Computed values

Q: What does HSE06 give for NaAgGa₂Te₄ (I4̄2m)?
A: The volume is 32 Å³/atom.

Task: estimate the r2SCAN result for Hg₅SSeTe₃ (R3m) ((0001) biaxial strain, ε = +1.6%).
Answer: volume 33 Å³/atom

Q: What does r2SCAN give for In₃GaAs₄ (R3̄m)?
A: The density of states within about 0.2 eV of the Fermi level is 0.487 states/eV per atom.

Task: estimate the r2SCAN result for In₂Ga₃P₅ (Cm) (in the In₂Ga₃As₅ lattice).
Answer: calculated smallest direct gap 0.797 eV
When Ga0.6In0.4P (alloy, F-43m) is measured, the band gap is 1.85 eV (approximate; 30-35 nm film made by In ion implantation of GaP(111) and annealing).

Q: What does SCAN+rVV10 give for Hf₂SiGeO₈ (I4̄m2)?
A: The calculated band gap is 5.5 eV.

Q: What does SOGGA11 give for Nb7Ge (I4/mmm)?
A: The density of states within about 0.2 eV of the Fermi level is 1.095 states/eV per atom.

Task: estimate the PBEsol result for CrCo₄Al₃ (P4/mmm).
Answer: volume 11 Å³/atom

Task: estimate the PBEsol result for RuCo6Ni (P4/mmm) (remark: without LO-TO splitting).
Answer: top optical phonon 258 cm-1

Q: What does WC give for Al (Pm-3n)?
A: The volume is 17 Å³/atom.
Experimentally, Al (Fm-3m) has a volume of 16.41 Å³/atom (diffraction).

Task: estimate the HSE06 result for Rb₂LiRhF₆ (Fm3̄m).
Answer: volume 14 Å³/atom

Q: What does r2SCAN give for CoNiRu₆ (Cmmm)?
A: The calculated band gap is 0.0 eV.

Q: What does PBEsol give for RbK4CuAs2 (R-3m) (remark: without LO-TO splitting)?
A: The top optical phonon is 270 cm-1.

Task: estimate the LDA result for InAlAs₂ (P3m1).
Answer: energy of formation -0.3 eV/atom

Q: What does r2SCAN+rVV10 give for Sc₂Bi₂TeSe (P4mm) ((100) biaxial strain, ε = +1%)?
A: The calculated band gap is 0.0 eV.

Q: What does HSE12 give for Sn₂VS₃Te₃ (P3m1)?
A: The net moment is 0.3 μB/atom.

Task: estimate the optB86b-vdW result for Pd2In (C2/m).
Answer: calculated band gap 0.0 eV

Task: estimate the PBEsol+DMFT result for W2MnPtNi2 (P4mm).
Answer: largest lasting moment of a d shell in the paramagnet 2.663 μB and largest instantaneous moment of a d shell 3.094 μB

Q: What does PBEsol give for Ti₆CrSb₂ (Amm2)?
A: The lattice constant a is 3.377 Å, the lattice constant b is 12.60 Å, the lattice constant c is 7.255 Å, the density is 6.267 g/cm³ and the mean distance to the nearest neighbour is 2.635 Å.

Q: What does OFR2 give for TiNi₃ (P6₃/mmc) (remark: doubtful: it includes the strain energy of another functional's geometry)?
A: The energy of formation is -0.5 eV/atom.
Experimentally, TiNi3 (DO24, P63/mmc) has a formation enthalpy of -140 kJ/mol.

Q: What does PBEsol give for Ga4AlAs5 (I-4) (+1% biaxial strain in the (001) plane)?
A: The calculated band gap is 0.5 eV.
When Al0.2Ga0.8As (alloy, F-43m) is measured, the band gap is 1.7 eV (film, host layers of quantum well solar cell).

Q: What does LDA give for ZrCo5 (F-43m) (-3.6% uniaxial strain along [111])?
A: The density of states within about 0.2 eV of the Fermi level is 1.410 states/eV per atom, the spin polarisation near the Fermi level is -63.04 %, the largest spin moment on one atom is 1.621 μB, the magnetocrystalline anisotropy (positive for an easy axis) is -0.049 meV/atom, the magnetocrystalline anisotropy per volume (positive for an easy axis) is -0.679 MJ/m³ and the orbital moment of the most magnetic element is 0.070 μB.

Q: What does r2SCAN-L give for Au₂HgSiSSe₃ (Cm)?
A: The volume is 26 Å³/atom.

Q: What does r2SCANh give for KCO₂H (Cmcm) ((100) biaxial strain, ε = -1%) (remark: doubtful: the result may owe much to the strain of another method's geometry)?
A: The onset of strong absorption (10 per μm) is 7.039 eV.

Task: estimate the rev-vdW-DF2 result for GaB4N2P3 (R3m).
Answer: density of states within about 0.2 eV of the Fermi level 0.136 states/eV per atom